{"formula": "orthorhombic TiMoAuAl", "sg": "#47", "case": "point defect Nb_Ti, 1 in 8", "xc": "HSE06 hybrid DFT", "substitution energy [eV]": 0.5}
{"formula": "Hf5S8Se2", "sg": "C2/m", "case": "sheet, 1 layer", "xc": "HSE06+D3(BJ)", "theoretical band gap [eV]": 1.9, "measured": "bulk HfS1.6Se0.4 (alloy, P-3m1): band gap 1.73 eV (300 K, optical absorption edge)"}